Within HSE06, calcium aluminum oxide (CaAl₂O₄) (space group P6₃, No. 173) is found to have a computed smallest direct gap of 5.99 eV.
calcium gallium selenide (CaGa₂Se₄) (space group I4̄, No. 82) was studied in r2SCAN+rVV10, where its mean atomic volume equals 25.9 A^3/atom. Measurements on CaGa2Se4 (Fddd) find a volume of 25.00 Å³/atom (diffraction).
Within r²SCAN, bismuth molybdenum oxide (BiMoO₄) (space group P2₁/c, No. 14) is found to have an enthalpy of formation of -1.79 eV/atom.
rock salt ZnO was studied in B3LYP (remark: without LO-TO splitting), where its maximum zone-center phonon frequency (no LO-TO splitting) equals 199 1/cm. As measured, ZnO (P63mc) has a highest zone-centre phonon of 552 cm⁻¹ (the silent B1 mode, at 10 K, by inelastic neutron scattering, on a single crystal).
strontium ruthenium oxide (Sr₃Ru₂O₉) (space group P1̄, No. 2) was studied in r²SCAN, where its mean atomic volume equals 14.3 A^3/atom.
Within AMSET without the carriers' screening of phonons (r2SCAN's bands fitted to HSE06's, with spin-orbit coupling), AgMg2GaS4 (space group I-42m) is found to have a relative contribution of polar optical phonons to hole scattering in the pure crystal at 600 K of 92 %, a best-to-worst-axis S²σ ratio at 600 K from AMSET, at the hole concentration that maximises the best-axis S²σ of 2.7, a p-type PF_max (AMSET, best axis, 600 K) of 6.6 μW/(cm K²), an AMSET-predicted p-type electrical conductivity at a carrier density of 10¹⁹ cm⁻³ and T = 600 K of 1 S/cm and an AMSET carrier mobility at a p-type doping level of 10¹⁹ cm⁻³ and T = 600 K of 1 cm²/(V s).
AgGeSiP₃ (space group Cm, No. 8) was studied in r2SCANh, where its computed smallest direct gap equals 0.48 eV, its computed band gap with SOC equals 0.38 eV, its density equals 4.17 g/cc and its E_compound − E_competing phases equals 23 meV/atom.
Within r2SCAN+U, quasi-harmonic to first order, magnesium nickel oxide (Mg₇NiO₈) (space group P4/mmm, No. 123) is found to have a mean linear thermal expansivity α (r2SCAN+U, T = 300 K) of 10.5 10⁻⁶/K, an average linear CTE (300–1000 K, r2SCAN+U) of 12.7 10⁻⁶/K, an average Grüneisen parameter at 300 K (r2SCAN+U) of 1.567 and a product of volumetric thermal expansion coefficient and isothermal bulk modulus at 300 K (r2SCAN+U) of 5.20 MPa/K.
Within r²SCAN, In₃PTe₃ (space group Cc, No. 9) is found to have a total magnetic moment per atom of 0.00 μB per atom.
cobalt aluminum boride (Co₃Al₂B₂) (space group P2/m, No. 10) was studied in r²SCAN, where its maximum local moment m_max equals 0.77 μB, its saturation magnetic polarisation J_s equals 0.35 T, its Fermi-level spin polarization magnitude equals 9 % and its magnetic energy difference ΔE = E_other − E_FM (lowest-energy other order) equals 4 meV per magnetic atom.
Within r2SCAN0, strontium aluminum oxide (SrAl₄O₇) (space group C2/c, No. 15) is found to have a computed E_g of 6.72 eV. When SrAl4O7 (C2/c) is measured, the optical gap is 5.11 eV (powder, doped with 15% Dy3+, combustion synthesis, UV absorption).
Within r²SCAN, zirconium tantalum nitride (ZrTa₂N₄) (space group C2/m, No. 12) is found to have a density of 9.83 g/cc, a cohesive energy of 7.25 eV/atom and a total density of states (TDOS) at E_F of 0.35 per eV per atom.